First-principles data

Calculations on half-Heusler ZrNiSn (F-43m, #216) with r2SCAN meta-GGA (remark: without LO-TO splitting) yield a highest-frequency Γ mode without LO–TO splitting of 227 cm⁻¹. Calculations on δ-TiH2 (Fm-3m, #225) with DFT (PBEsol) (remark: without LO-TO splitting) yield a highest-frequency Γ mode without LO–TO splitting of 1313 cm⁻¹. Calculations on zinc-blende BP (F-43m, #216) (P = 20 GPa) with DFT (PBEsol) (remark: without LO-TO splitting) yield a highest-frequency Γ mode without LO–TO splitting of 893 cm⁻¹. Experimentally, BP (zinc blende, F-43m) at ambient pressure has a highest zone-centre phonon of 794 cm⁻¹ (300 K, Raman scattering). Calculations on wurtzite AlP (P6_3mc, #186) with PET-OMAD-S (machine-learned potential) (remark: without LO-TO splitting) yield a highest-frequency Γ mode without LO–TO splitting of 432 cm⁻¹. With PET-MAD-S 1.6 (machine-learned potential), we obtain for D022 TiAl3 (ε_[001] = +1.6%, uniaxial) (remark: without LO-TO splitting) a highest-frequency Γ mode without LO–TO splitting of 347 cm⁻¹. Calculations on ferroelectric LiNbO3 (R3c) with PET-OMAD-S (machine-learned potential) (remark: without LO-TO splitting) yield a highest-frequency Γ mode without LO–TO splitting of 864 cm⁻¹. As measured, LiNbO3 (R-3) has a highest zone-centre phonon of 738 cm⁻¹ (powder, Raman scattering). Calculations on PbSb2O6 (P-31m, #162) (-1% equibiaxial strain in (0001)) with DFT (PBEsol) (remark: without LO-TO splitting) yield a highest-frequency Γ mode without LO–TO splitting of 651 cm⁻¹. With DFT (PBE), we obtain for TiWTaAl (F-43m, #216) (remark: without LO-TO splitting) a highest-frequency Γ mode without LO–TO splitting of 312 cm⁻¹. With DFT (PBEsol), we obtain for ordered AlP0.5As0.5 (P3m1, #156) (remark: without LO-TO splitting) a highest-frequency Γ mode without LO–TO splitting of 412 cm⁻¹. Calculations on FeSi-type OsSi with DFT (PBE) (remark: without LO-TO splitting) yield a highest-frequency Γ mode without LO–TO splitting of 467 cm⁻¹. Calculations on low-temperature LaIr2Si2 with PET-OMAD-S (machine-learned potential) (remark: without LO-TO splitting) yield a highest-frequency Γ mode without LO–TO splitting of 405 cm⁻¹. With PET-OMAD-S (machine-learned potential), we obtain for TiAg2Al (P4mm, #99) (remark: without LO-TO splitting) a highest-frequency Γ mode without LO–TO splitting of 306 cm⁻¹. Calculations on L21 NbRu2Al (P = 3 GPa) with PET-OMAD-S (machine-learned potential) (remark: without LO-TO splitting) yield a highest-frequency Γ mode without LO–TO splitting of 312 cm⁻¹. With DFT (PBEsol), we obtain for polar LiOsO3 (remark: without LO-TO splitting) a highest-frequency Γ mode without LO–TO splitting of 703 cm⁻¹. With r2SCAN meta-GGA, we obtain for PdAuSnSb (P3m1, #156) (remark: without LO-TO splitting) a highest-frequency Γ mode without LO–TO splitting of 180 cm⁻¹. Calculations on fluorite-type CoSi2 (Fm-3m, #225) with DFT (PBE) (remark: without LO-TO splitting) yield a highest-frequency Γ mode without LO–TO splitting of 332 cm⁻¹. With PET-OMAD-S (machine-learned potential), we obtain for HfTaC2 (P4/nmm, #129) (remark: without LO-TO splitting) a highest-frequency Γ mode without LO–TO splitting of 656 cm⁻¹. Calculations on TiWPtCu (P4mm) with PET-OMAD-S (machine-learned potential) (remark: without LO-TO splitting) yield a highest-frequency Γ mode without LO–TO splitting of 269 cm⁻¹. With DFT (PBE), we obtain for hexagonal close-packed Lu (+3% equibiaxial strain in (0001)) (remark: without LO-TO splitting) a highest-frequency Γ mode without LO–TO splitting of 124 cm⁻¹. Calculations on ordered Mg0.5Zn0.5Te (P3m1, #156) with DFT (PBEsol) (remark: without LO-TO splitting) yield a highest-frequency Γ mode without LO–TO splitting of 263 cm⁻¹. Calculations on TiAgGa2 (I-4m2, #119) with DFT (PBEsol) (remark: without LO-TO splitting) yield a highest-frequency Γ mode without LO–TO splitting of 244 cm⁻¹. Calculations on NaCl-type BaSe (P = 4 GPa) with DFT (PBEsol) (remark: without LO-TO splitting) yield a highest-frequency Γ mode without LO–TO splitting of 128 cm⁻¹. In the lab, BaSe (Fm-3m) at ambient pressure shows a highest zone-centre phonon of 100 cm⁻¹ (infrared reflection TO mode). With DFT (PBEsol), we obtain for rock-salt TiC (Fm-3m) (remark: without LO-TO splitting) a highest-frequency Γ mode without LO–TO splitting of 540 cm⁻¹. With SevenNet-0 (machine-learned potential), we obtain for HfMoTi2N4 (P4mm, #99) (remark: without LO-TO splitting) a highest-frequency Γ mode without LO–TO splitting of 556 cm⁻¹. Calculations on Mg2Sb (Fm-3m) with PET-MAD-S 1.6 (machine-learned potential) (remark: without LO-TO splitting) yield a highest-frequency Γ mode without LO–TO splitting of 200 cm⁻¹. Calculations on ordered In0.25Ga0.5Al0.25P (P-4m2, #115) with DFT (PBEsol) (remark: without LO-TO splitting) yield a highest-frequency Γ mode without LO–TO splitting of 437 cm⁻¹. Calculations on ZrSiC2 (P3m1, #156) with PET-OMat-S (machine-learned potential) (remark: without LO-TO splitting) yield a highest-frequency Γ mode without LO–TO splitting of 762 cm⁻¹. Calculations on half-Heusler LiAlSi (-1% equibiaxial strain in (110)) with DFT-LDA (remark: without LO-TO splitting) yield a highest-frequency Γ mode without LO–TO splitting of 398 cm⁻¹. Calculations on Li2CN2 (I4/mmm, #139) (shear strain of +3.6% between the [100] and [001] directions) with DFT (PBEsol) (remark: without LO-TO splitting) yield a highest-frequency Γ mode without LO–TO splitting of 2062 cm⁻¹. Measurements on unstrained Li2CN2 (I4/mmm) find a highest zone-centre phonon of 2035 cm⁻¹ (powder, diffuse-reflectance FTIR). Calculations on hexagonal diamond Si (P63/mmc) (+2.25% shear strain between [1-100] and [11-20]) with modified Tersoff (force field) (remark: without LO-TO splitting) yield a highest-frequency Γ mode without LO–TO splitting of 620 cm⁻¹. Experiment gives unstrained Si (4-layer polytype, P63/mmc) a highest zone-centre phonon of 516 cm⁻¹ (powder, Raman at room temperature). Calculations on zinc-blende AlAs (F-43m) (+1.6% uniaxial strain along [001], other dimensions held) with PET-OMAD-S (machine-learned potential) (remark: without LO-TO splitting) yield a highest-frequency Γ mode without LO–TO splitting of 344 cm⁻¹. When unstrained AlAs (zinc blende, F-43m) is measured, the highest zone-centre phonon is 363 cm⁻¹ (Raman). With PET-OMAD-S (machine-learned potential), we obtain for BeZn2Se3 (I-4m2) (remark: without LO-TO splitting) a highest-frequency Γ mode without LO–TO splitting of 505 cm⁻¹. Experiment gives BeZn2Se3 (alloy, F-43m) a highest zone-centre phonon of 466 cm⁻¹ (Raman backscattering).